r²SCAN run on B2 CoAl [#221] finished: volume = 11 Å³ per atom
SevenNet-0 (machine-learned potential) run on Ru₃Co₂Ga₅ [#166], -1.5% biaxial strain in the (0001) plane finished: energy relative to the unstrained cell = 5.294 meV/atom, mean in-plane stress, positive in tension = -4.214 GPa
r²SCAN run on LaNbO₄ [#115] finished: volume = 13 Å³ per atom [experiment: LaNbO4 (C2/c): volume = 13.95 Å³/atom (diffraction)]
TPSS run on ordered Ba₀.₅Ca₀.₅Ti₀.₅Zr₀.₅O₃ [#216] finished: mean electron effective mass = 0.61 electron masses
LDA run on rock-salt CsF [Fm-3m] finished: volume = 25 Å³ per atom [experiment: volume = 27.11 Å³/atom (diffraction)]
PBE+U run on Mg₂Nb₂CrO₈ [#15] finished: largest spin moment on one atom = 3.670 μB
PBE run on TaHf2 [Fd-3m] finished: density = 14.10 g/cm³, mean distance to the nearest neighbour = 2.981 Å, lattice constant a = 7.972 Å, mean distance from the Hf site to its 6 nearest neighbours = 2.819 Å
rev-vdW-DF2 run on Sr₂Pb₂O₃S [#42], +0.8% biaxial strain in the (001) plane finished: longest distance from S to its first shell of neighbours = 2.876 Å, strain normal to the (001) plane = -1.118 %
LDA run on VPtTe₄ [#10], +3% biaxial strain in the (100) plane, other dimensions held finished: density of states within about 0.2 eV of the Fermi level = 0.750 states/eV per atom, spin polarisation near the Fermi level = 56.78 %, largest spin moment on one atom = 1.696 μB
PBE run on calcite-type AlBO₃ [#167] (remark: without LO-TO splitting) finished: highest zone-center phonon frequency = 1223 cm⁻¹
PBE0@PBE run on SiGe [Cm] finished: theoretical band gap = 1.6 eV [experiment: Si0.5Ge0.5 (alloy, amorphous): optical gap = 1.43 eV (film, hydrogenated a-Si,Ge:H, about 50 at.% Ge, magnetron sputtered, Tauc plot)]
PBEsol run on MgMnO₂ [#166] (remark: not the ground state) finished: volume = 10 Å³ per atom
PBEsol run on ordered GaSe₀.₅S₀.₅, atomically thin sheet, +2% biaxial strain in its plane finished: mean distance to the nearest neighbour = 2.423 Å, height between the outermost atoms = 4.658 Å, shortest distance from Ga to its first shell of neighbours = 2.391 Å, longest distance from Ga to its first shell of neighbours = 2.466 Å
Stillinger-Weber (force field) run on ordered Cd₀.₄Zn₀.₆Se₀.₈Te₀.₂ [#44], +3% biaxial strain in the (001) plane, other dimensions held finished: energy relative to the unstrained cell = 19.15 meV/atom, mean in-plane stress, positive in tension = 3.751 GPa
PBE run on B19 TiPd [Pmma], +3% uniaxial strain along [010] finished: volume = 16 Å³ per atom [experiment: unstrained TiPd (Pm-3m): volume = 16.08 Å³/atom (diffraction)]
WC run on Ta [Im-3m] finished: density of states within about 0.2 eV of the Fermi level = 1.362 states/eV per atom, mean Fermi velocity = 5.870 10⁵ m/s
PW91 run on SnSe, sheet, +1% biaxial strain in its plane (remark: doubtful) finished: mean electron effective mass = 0.16 electron masses
HSE06@PBE run on ZnSnO₂ [#99], at 3 GPa finished: theoretical band gap = 1.7 eV
GFN1-xTB (tight binding) run on ordered W₀.₇₅Mo₀.₂₅SSe [#8], -1.6% biaxial strain in the (100) plane (remark: doubtful) finished: mean electron effective mass = 0.77 electron masses
BLYP run on In [Im-3m] finished: volume = 31 Å³ per atom [experiment: In (I4/mmm): volume = 26.02 Å³/atom (diffraction)]
PET-OMat-S (machine-learned potential) run on WPdGe₂ [#4] finished: shear modulus (Hill average) = 59.59 GPa, Young's modulus (Hill average) = 158.1 GPa
PBE run on cubic CsPbBr3 [Pm-3m] finished: theoretical smallest direct gap = 1.791 eV
r²SCAN run on skutterudite CeRu₄P₁₂, at 8 GPa (remark: without LO-TO splitting) finished: highest zone-center phonon frequency = 447 cm⁻¹
PET-OMat-S+D3(BJ) (machine-learned potential) run on Sb2Se3 [Pnma], -3% uniaxial strain along [001] finished: energy relative to the unstrained cell = 3.385 meV/atom, uniaxial stress, positive in tension = -1.388 GPa
PBE+D3(BJ) run on CsBr [#225], on the lattice of CsCl finished: mean electron effective mass = 0.36 electron masses
PET-OMat-S (machine-learned potential) run on double perovskite Ba₂LiOsO₆, +0.75% biaxial strain in the (111) plane finished: volume = 14 Å³ per atom [experiment: unstrained Ba2LiOsO6 (Fm-3m): volume = 13.31 Å³/atom (diffraction)]
optB88-vdW run on Ge4SSeTe2 [Pm] finished: volume = 27 Å³ per atom
PBE+D3 run on In₂GaAl₃N₆ [#8], +3% shear strain between [100] and [010] (remark: doubtful) finished: hole mass (harmonic mean over directions) = 1.133 m_e
PBEsol run on BaZrO3 [I4/mcm], -0.5% uniaxial strain along [001] (remark: without LO-TO splitting) finished: highest zone-center phonon frequency = 795 cm⁻¹ [experiment: unstrained BaZrO3 (cubic perovskite, Pm-3m): highest zone-centre phonon = 516 cm⁻¹ (single crystal, infrared reflectivity with Kramers-Kronig analysis)]
MACE-MPA-0 (machine-learned potential) run on α-cristobalite SiO₂ finished: energy relative to the Fddd structure = -16.64 meV/atom
PBEsol run on NiAs-type MnSe [#194], +1% biaxial strain in the (0001) plane finished: largest spin moment on one atom = 4.073 μB
optB88-vdW run on 3R-CuLaO₂ finished: volume = 19 Å³ per atom [experiment: volume = 18.10 Å³/atom (diffraction)]